With PET-OMAD-S (machine-learned potential), we obtain for HfNTa2 (P4/nmm) a formation energy per atom of -0.93 eV/atom.

Calculations on InSb (Pmna) with DFT-HSE06 yield an average volume per atom of 28.0 Å³/atom. In the lab, InSb (F-43m) shows a volume of 33.98 Å³/atom (diffraction).

With DFT-HSE06, we obtain for C4Ta3Ti3 (P3m1) an average volume per atom of 12.7 Å³/atom.

With DFT-PBEsol, we obtain for CuHfPSi (P4/nmm) a formation energy per atom of -0.75 eV/atom.